dialuminum trisulfide (Al$_{2}$S$_{3}$) (space group R$\bar{3}$c, no. 167) | GW (G0W0@PBE) | calculated band gap 3.55 eV; vs experimental value: Al2S3 (α, P61): band gap = 4.1 eV (300 K)
Cs$_{2}$Ge$_{2}$Cl$_{3}$Br$_{3}$ (space group P$\bar{4}$m2, no. 115) | DFT-HSE06 | calculated band gap 1.58 eV
NaKGeF$_{6}$ (space group F$\bar{4}$3m, no. 216), biaxially strained by -1% in the (001) plane | HSE06@PBE | calculated band gap 8.08 eV
TiZrSr$_{2}$O$_{6}$ (space group P4/mmm, no. 123) | LDA+U | calculated band gap 2.60 eV
ZnMgO$_{2}$ (space group Pmc2$_{1}$, no. 26), +2% uniaxial deformation along [100], cell otherwise fixed | PBE0@PBE | calculated band gap 4.50 eV; vs experimental value: Mg0.5Zn0.5O (alloy): band gap = 4.5 eV (film)
ZrSi5N8 (space group I-4) | GFN1-xTB (tight binding) | calculated band gap 1.84 eV
CoS2 (space group Pa-3), no spin | DFT (LDA) | calculated band gap 0.00 eV; vs experimental value: CoS2 (Pa-3): band gap = 0 eV (a metal, no gap)
silicon(IV) oxide (SiO$_{2}$) (space group C2/c, no. 15) | PBE+D3(BJ) | calculated band gap 5.70 eV; vs experimental value: SiO2 (phase not stated): band gap = 9.0 eV (300 K)
AlGa$_{2}$N$_{3}$ (space group P3m1, no. 156), P3m1 ordering, 17% unlike pairs | HSEsol | calculated band gap 3.66 eV; vs experimental value: AlGa2N3 (alloy, P63mc): band gap = 4.09 eV (film, photoluminescence peak)
Mg$_{2}$Co$_{3}$Fe$_{3}$C$_{2}$ (space group P4mm, no. 99), uniaxially strained by +0.5% along [110] | DFT-PBEsol | calculated band gap 0.00 eV
Zr2TiN (space group P63/mmc) | DFT-r2SCAN | calculated band gap 0.00 eV
HfZrGe2O8 (space group Cm), on the lattice of HfZrTi2O8 | WC | calculated band gap 3.42 eV